Within rVV10, Sn3S5Se in R3 is found to have a formation energy from the elements of -0.5 eV per atom.
L21 Rh2CuSn was studied in rev-vdW-DF2, where its average volume per atom equals 15 A^3/atom. Experimentally, it has a volume of 14.51 Å³/atom (diffraction).
TaV2SiC4 in P3m1 was studied in r2SCAN+SOC, where its average volume per atom equals 12 A^3/atom.
CrMo in Fd-3m was studied in DFT-r2SCAN, where its G_VRH equals 123.0 GPa, its VRH Young's modulus equals 319.9 GPa, its elastic stiffness constant C11 equals 496.6 GPa, its elastic stiffness constant C12 equals 153.0 GPa, its elastic stiffness constant C44 equals 98.07 GPa and its Voigt-Reuss-Hill Poisson ratio ν_VRH equals 0.301.
Within DFT-PBEsol, Rb2Sb2SSe3 in P1 is found to have a bulk elastic modulus of 14 GPa.
Within PET-MAD-S 1.6 (machine-learned potential), hexagonal tungsten silicide in P6222 (+0.8% axial strain in the [11-20] direction) is found to have a lowest zone-center optical phonon frequency (negative if imaginary) of 149.1 cm^-1.
Within PBEsol+DMFT, Y2MnZnC in P4/mmm is found to have a max. long-lived d moment (PM state) of 1.487 μB, a largest unscreened (instantaneous) d-shell local moment of 2.359 μB and a quasiparticle mass renormalization of 2.323.
Within DFT-HSE06, CaCo2Si2 in I4/mmm ((001) in-plane biaxial strain of +2.4%, no out-of-plane cell relaxation) is found to have a lowest zone-center optical phonon frequency (negative if imaginary) of 198.6 cm^-1.
Within mBEEF, Ba3CaTe4 in Cmmm (under biaxial strain of -1% in the (001) plane) is found to have an average volume per atom of 41 A^3/atom.
HfNb2N in P4/nmm (under biaxial strain of +2% in the (001) plane) was studied in DFT-HSE06, where its lowest zone-center optical phonon frequency (negative if imaginary) equals 74.41 cm^-1.
NiSnSb in F-43m was studied in N12, where its N(E) within ~0.2 eV of E_F equals 0.606 states/eV per atom and its mean Fermi velocity ⟨v_F⟩ equals 6.954 10⁵ m/s.
Ta2Mo in Cmcm was studied in MACE-MPA-0 (machine-learned potential), where its lowest zone-center optical phonon frequency (negative if imaginary) equals 103.0 cm^-1.
Within DFT-HSE06, Zr3ZnPtNiAl3 in P-6 (remark: doubtful: the average over energy may be far from the value at the Fermi level itself, and can even change the other way) is found to have a N(E) within ~0.2 eV of E_F of 0.343 states/eV per atom.
Ga2Al3O8 in C2/m (under biaxial strain of -2% in the (010) plane) was studied in DFT (LDA), where its N(E) within ~0.4 eV of E_F equals 0.357 states/eV per atom.
Mo3S2Se4 in P-3m1 was studied in r2SCAN+rVV10, where its formation energy from the elements equals -0.6 eV per atom.
Within r2SCAN+rVV10, HgZn3Te4 in R3m is found to have a formation energy from the elements of -0.4 eV per atom.
Within r2SCAN+D3(BJ)-ATM, zinc-blende ZnSe (-3% axial strain in the [001] direction) (remark: without LO-TO splitting) is found to have a highest optical phonon frequency at Γ of 212 cm^-1. Experiment gives unstrained ZnSe (zinc blende, F-43m) a highest zone-centre phonon of 205 cm⁻¹ (powder, 300 K, Raman scattering).
Within DFT-PBEsol, Cd2MgSeTe2 in Imm2 is found to have a theoretical E_g of 0.9 eV.
Within DFT-HSE06, BeZn3S4 in R3m is found to have a theoretical smallest direct gap of 3.859 eV.
ScAu5 in P-62m was studied in revTPSS, where its average volume per atom equals 17 A^3/atom.
Sc2SnGeO7 in Cm was studied in DFT-HSE06, where its ρ equals 4.446 g/cc, its nearest-neighbor distance averaged over all atoms equals 1.869 Å, its cell parameter a equals 6.542 Å, its cell parameter along the b axis equals 8.866 Å, its unit cell dimension c equals 5.181 Å and its lattice parameter β (conventional cell) equals 102.2 degrees.
K2Li2ThO4 in C2/m was studied in HLE16, where its orientationally averaged electronic relative permittivity ε_r,∞ equals 2.759 and its isotropically averaged refractive index n(λ → ∞) equals 1.661.
GaAlN2 in R-3m (+0.8% axial strain in the [11-20] direction) was studied in PET-OMat-S (machine-learned potential), where its strain energy equals 0.718 meV per atom and its uniaxial stress (+ tensile, − compressive) equals 3.109 GPa.
Within DFT-HSE06, TiWNbC3 in P3m1 is found to have a formation energy from the elements of -0.5 eV per atom.
BiTlF6 in R-3 was studied in DFT-r2SCAN (remark: doubtful: it relaxed to a cell whose proportions differ from the given one's by over 8%), where its static relative permittivity equals 11.
Within OFR2, CaB2C2 in Pnnm (remark: doubtful: the gap is so narrow that the bands may be crossed or inverted) is found to have a theoretical E_g of 0.1 eV.
Within revTPSS, Ta2NiAu in P4mm (remark: doubtful: it includes the strain energy of another functional's geometry) is found to have a formation energy from the elements of -0.1 eV per atom.
Al4SiC4 in P63mc (+1.5% biaxial strain in the (0001) plane) was studied in DFT-PBEsol, where its theoretical E_g equals 1.1 eV. As measured, unstrained Al4SiC4 (hexagonal, P63mc) has a band gap of 2.4 eV (single crystal, UV-Vis-NIR transmittance).
Within optB88-vdW, Sn4S5Te3 in P3m1 is found to have a N(E) within ~0.4 eV of E_F of 0.385 states/eV per atom.
EuFeCoP2 in I-4m2 was studied in MACE-MPA-0 (machine-learned potential), where its G_VRH equals 71.72 GPa, its VRH Young's modulus equals 171.2 GPa, its elastic stiffness constant C11 equals 249.7 GPa, its elastic stiffness constant C12 equals 57.30 GPa, its elastic stiffness constant C13 equals 62.86 GPa and its elastic stiffness constant C33 equals 85.13 GPa.
LaNiSb2 in P4/nmm was studied in r2SCAN+SOC, where its average volume per atom equals 25 A^3/atom.
Within DFT-r2SCAN, K4Ta3NbO12 in Im-3m is found to have an orientationally averaged electronic relative permittivity ε_r,∞ of 5.108, an isotropically averaged refractive index n(λ → ∞) of 2.260 and a birefringence Δn (n_e − n_o) of 0.000. When KTa0.75Nb0.25O3 (alloy, Pm-3m) is measured, the refractive index is 2.2587 (at 633 nm).